Simulation summary

| Compound | Space group | Case | Method | Remark | Result | measured |
|---|---|---|---|---|---|---|
| Fe3Al | Fm-3m | - | r2SCAN | - | net magnetic moment 1.85 μB/atom | saturation moment per atom 1.3 μB |
| MnAl$_3$ | P4$_2$/mnm | (314) surface plane | r2SCAN | - | surface energy 1.57 J/m2 | - |
| CeNiGa$_6$ | P4/mmm | - | r2SCAN | the magnetic order is undecided | largest atomic moment 0.98 μB; magnetisation 0.00 T; size of the spin polarisation at Fermi level 0.00 % | - |
| NaTeF5 | Pnma | - | derived from diffusion Monte Carlo on cohesion (with LDA's fixed nodes) and from the RPA on formation and cohesion (on r2SCAN's orbitals) | - | shortfall of the RPA's cohesive energy 0.09 eV per atom | - |
| Na3OCl | Pm-3m | - | HSE06 | - | computed band gap 3.58 eV | - |
| TlTb4Te3 | P2/c | - | r2SCAN+rVV10 | - | density 8.60 g/cm³; energy above competing phases 7 meV/atom; states at Fermi level 0.31 per eV per atom | - |
| Sc$_4$HfN$_4$ | R$\bar{3}$m | - | r2SCAN | - | bulk modulus 165 GPa | - |
| MgAl$_2$O$_4$ spinel | - | - | r2SCAN+rVV10 | - | bulk modulus 203 GPa | bulk modulus 194 GPa (300 K) |
| CaLa$_2$Se$_4$ | I$\bar{4}$2d | - | HSE06 | - | computed least direct gap 2.61 eV; density 5.71 g/cm³; energy above competing phases 12 meV/atom | - |
| Sb$_2$O$_3$ | Fd$\bar{3}$m | - | diffusion Monte Carlo on cohesion (with LDA's fixed nodes, against r2SCAN) | - | correction by diffusion Monte Carlo to the cohesive energy 0.00 eV per atom | - |
| Hf$_4$TiN$_4$ | I4/m | - | r2SCAN | - | formation energy -1.71 eV/atom | - |
| Pr3Rh2Sn2 | Pbcm | - | r2SCAN | - | bulk modulus 82 GPa | - |
| Sr$_3$Ni$_4$Zn$_4$ | Immm | - | r2SCAN | - | net magnetic moment 0.00 μB/atom | - |
| Y$_2$GeTe | R$\bar{3}$m | - | r2SCAN | - | formation energy -1.42 eV/atom | - |
| KTaOCl4 | C2 | - | r2SCAN | - | net magnetic moment 0.00 μB/atom | - |
| rock-salt SnTe | Fm-3m | - | r2SCAN+rVV10 | - | formation energy -0.28 eV/atom | formation enthalpy -60.67 kJ/mol (298 K, mass spectrometry of the vapour) |
| AgCdAlTe3 | Cm | - | the RPA on the bulk modulus (on r2SCAN's orbitals) | - | bulk modulus by the RPA 47.4 GPa | - |
| AuInI$_4$ | P2$_1$/m | - | r2SCAN+rVV10 | - | volume 40.6 Å³/atom | - |
| Zr$_6$NiBi$_2$ | P$\bar{6}$2m | temperature: 300 | r2SCAN | without scattering by electrons; metallic, and in good metals electrons carry most of the heat; the lattice part leaves out scattering by electrons, so may be too high | lattice thermal conductivity in its best direction at 300 K by the Boltzmann equation in r2SCAN 6.96 W/(m K); mean lattice thermal conductivity with one isotope of each element at 300 K by the Boltzmann equation in r2SCAN 5.98 W/(m K); lattice thermal conductivity along a at 300 K by the Boltzmann equation in r2SCAN 5.22 W/(m K); lattice thermal conductivity along b at 300 K by the Boltzmann equation in r2SCAN 5.22 W/(m K); lattice thermal conductivity along c at 300 K by the Boltzmann equation in r2SCAN 6.96 W/(m K) | - |
| ReCo2 | Fd-3m | (311) surface | r2SCAN | - | surface energy 2.99 J/m2 | - |
| ordered Cd$_{0.75}$Zn$_{0.25}$Se | P$\bar{4}$3m | - | HSE06 | - | computed least direct gap 1.70 eV | - |
| RuIr$_3$O$_8$ | Immm | - | PBEsol+DMFT at 600 K, paramagnetic | - | mass enhancement by DMFT 1.12; electronic heat capacity coefficient γ by DMFT, per formula unit 17.9 mJ/(mol K²); instantaneous local moment by DMFT 1.426 μB; lasting local moment by DMFT 0.29 μB; paramagnet's gap by DMFT 0.0 eV | - |
| CuGaSnSe$_4$ | I$\bar{4}$ | - | r2SCAN+rVV10 | - | formation energy -0.50 eV/atom | - |
| colquiriite-type LiCaCoF$_6$ | - | - | r2SCAN | - | net magnetic moment 0.00 μB/atom | - |